SbICl8 (P41): calculated and measured properties

### Volume
| source | value | notes |
|---|---|---|
| r2SCAN+rVV10 | 28.57 Å³/atom | calculated |
| experiment | 29.48 Å³/atom | diffraction |